DFT results

compound, space group, system, functional, remark, result, measured
PbSnTe2, R-3m, -, HSE06, doubtful: it includes the strain energy of another functional's geometry, formation energy -0.37 eV per atom, -
TiPt5, "Cmmm, no. 65", "(100) face, 7.7 Å thick layer", r2SCAN+SOC, -, density of states within about 0.2 eV of the Fermi level 0.826 states/eV per atom, -
MgSnSi2O6, "R3, no. 146", "sheet, number of layers: 1", SevenNet-l3i5+D3(BJ) (machine-learned potential), -, cleavage energy 0.30 J/m², -
MgCd2HgTe4, R3m, "(11-20) surface, 9.2 Å film", HSE06, -, electron affinity 3.71 eV, -
Sc2Te3, "Fddd, no. 70", "(001) face, 18.2 Å thick layer", r2SCAN, -, ionization energy 5.06 eV, -
monoclinic PbSeO4, -, "(001) face, 3.5 Å thick layer", PBEsol, -, theoretical band gap 3.80 eV, "bulk PbSeO4 (P21/c): band gap 4.3 eV (powder, diffuse reflectance)"
Ta2Nb2CrN5, "I4mm, no. 107", "(110) face, 6.5 Å thick layer", BEEF-vdW, not the ground state, spin polarisation near the Fermi level 1.66 %; largest spin moment on one atom 3.115 μB, -
Cu3Al2, "R-3m, no. 166", -, r2SCAN, -, volume 13.1 Å³ per atom, -
HfTiSnS6, "P3m1, no. 156", "neutral Sn-on-Ti antisite, 36-atom supercell, elemental reference states", OFR2, doubtful: it includes the strain energy of another functional's geometry, formation energy 3.14 eV, -
MgHgSe2, "Pna21, no. 33", "(100) face, 3.7 Å thick layer", HSE06, -, theoretical smallest direct gap 2.646 eV, -
Hf4GaGeC2, "P-6m2, no. 187", "(11-20) face, 6.5 Å thick layer", HISS, doubtful: it includes the strain energy of another functional's geometry, surface energy 2.44 J/m², -
La2GdAl3F18, "Immm, no. 71", -, r2SCAN, -, highest zone-centre vibration of the computed cell 663.5 cm⁻¹; largest spin moment on one atom 6.915 μB; energy of mixing from LaAlF6 and GdAlF6 in the Fm-3m structure 2.811 meV/atom, -
LiO2Cl, "P42/ncm, no. 138", "sheet, number of layers: 1", evGW0@r2SCAN, doubtful, theoretical smallest direct gap 7.711 eV, -
Mg3TiZn8, "P3m1, no. 156", "Cd-on-Mg substitution (next to 4 Mg and 12 Zn), site fraction 1/9", PBEsol, -, density of states within about 0.4 eV of the Fermi level 0.523 states/eV per atom, -
BaFe2H6, "P6/mmm, no. 191", "(10-11) face, 6.2 Å thick layer", r2SCAN+rVV10, -, largest spin moment on one atom 2.699 μB, -
roterbärite (CuPdBiSe3), -, "(001) face, 13.3 Å thick layer", HSE06, -, theoretical smallest direct gap 1.408 eV, -
PtGaAl4, I41/amd, "(110) surface, 8.4 Å film", HSE06, doubtful, density of states within about 0.2 eV of the Fermi level 0.323 states/eV per atom, -
LaPd2Al3, P6/mmm, -, PBEsol, -, density of states within about 0.4 eV of the Fermi level 0.489 states/eV per atom, -
Pt7Ag5, "C2/m, no. 12", "(001) face, 13.7 Å thick layer", r2SCAN, -, density of states within about 0.2 eV of the Fermi level 0.583 states/eV per atom, -
Zr2TiGaC, "Cmcm, no. 63", -, SevenNet-l3i5 (machine-learned potential), -, volume 16.9 Å³ per atom, -
RbSe, P-62m, -, HSE06, -, theoretical band gap 1.97 eV, -
Y2SbTe, "P4/mmm, no. 123", "(110) face, 18.3 Å thick layer", HSE06, -, theoretical band gap 0.00 eV, -
Ir2Co5, "C2/m, no. 12", -, MACE-MPA-0 (machine-learned potential), -, shear modulus (Hill average) 129.4 GPa; Young's modulus (Hill average) 326.5 GPa; Poisson's ratio (Hill average) 0.262; longitudinal speed of sound in a polycrystal 5.492 km/s; transverse speed of sound in a polycrystal 3.120 km/s; elastic Debye temperature 449.6 K, -
Ti2ZnO, Cmcm, "(110) surface, 8.7 Å film", vdW-DF3-opt2, doubtful: it includes the strain energy of another functional's geometry, surface energy 1.95 J/m², -